Simulation summary

According to GGA-PBEsol, monoclinic RbCsHOBr (Cm, No. 8) (remark: doubtful: the cells may differ in a second way, such as a distortion that only some of them made, so their differences needn't come from the stated change) has a static dielectric constant of 10.
According to GGA-PBEsol, monoclinic HgLi2SiS2Se2 (C2, No. 5) has a static dielectric constant of 11.
At the DFT-LDA level, CsTlO2 (R-3m) (-2.25% biaxial strain in the (0001) plane, other dimensions held) shows a static dielectric constant of 15.
At the DFT-LDA level, trigonal AlRaO6I (P312, No. 149) shows a static dielectric constant of 9.
At the GGA-PBEsol level, rhombohedral Ag3SF (R3, No. 146) (remark: doubtful) shows a static dielectric constant of 14.
At the r²SCAN+D3(BJ)-ATM level, KGeH3 (P21/m) shows a static dielectric constant of 7.
According to r2SCAN meta-GGA, rhombohedral Mg2Be2Se3Te (R3m, No. 160) (uniaxially strained by +2% along [1-100], zero transverse strain) has a static dielectric constant of 9.
According to GGA-PBEsol, YCuSe2 (P2/m) (remark: doubtful) has a static dielectric constant of 18.
According to N12, trigonal Rb3BrI2 (P-3m1, No. 164) has a static dielectric constant of 6.
At the GGA-PBEsol level, orthorhombic zirconium germanate (Cmmm, No. 65) ((001) in-plane biaxial strain of +3%) shows a static dielectric constant of 31.
At the r2SCAN meta-GGA level, BeZn2Te3 (Cc) shows a static dielectric constant of 10.
At the r2SCAN meta-GGA level, triclinic Ga2MgSe3Te (P1, No. 1) (under uniaxial strain of +0.75% in the [010] direction) shows a static dielectric constant of 9.
According to GGA-PBEsol, orthorhombic lithium zinc iodide (Cmmm, No. 65) has a static dielectric constant of 13.
According to r2SCAN meta-GGA, monoclinic Zn2CdMgTeSe3 (Cm, No. 8) (+1.5% shear deformation between [010] and [001]) has a static dielectric constant of 9.
According to r2SCAN meta-GGA, monoclinic Ag2CuC3N3SeS2 (Cm, No. 8) has a static dielectric constant of 6.
In experiments on Hf3SnO8 (alloy, Pbcn), the static permittivity is 13 (dielectric measurement). According to r2SCAN meta-GGA, cubic hafnium tin oxide Hf3SnO8 (P-43m, No. 215) has a static dielectric constant of 35.
According to GGA-PBEsol, ScGa4N5 (I4/m) has a static dielectric constant of 251.
At the GGA-PBEsol level, orthorhombic Zn4MgSeTe4 (Imm2, No. 44) (under uniaxial strain of -1.2% in the [001] direction) (remark: doubtful) shows a static dielectric constant of 11.
At the r2SCAN meta-GGA level, rhombohedral Zn3Ba3SbAs2H3 (R3, No. 146) shows a static dielectric constant of 16.
According to GGA-PBEsol, SrSnP2O8 (P-3) has a static dielectric constant of 17.
At the DFT-LDA level, rhombohedral TaAu3SSe3 (R3m, No. 160) (remark: doubtful) shows a static dielectric constant of 9.
At the GGA-PBEsol level, monoclinic hafnium zirconium sulfide Hf2ZrS6 (Cm, No. 8) (remark: doubtful) shows a static dielectric constant of 37.
According to r2SCAN meta-GGA, monoclinic lithium silver gold sulfide Li2AgAuS2 (C2/m, No. 12) has a static dielectric constant of 9.
At the GGA-PBEsol level, monoclinic rubidium lithium platinum oxide Rb2Li2PtO4 (C2/m, No. 12) (remark: doubtful) shows a static dielectric constant of 11.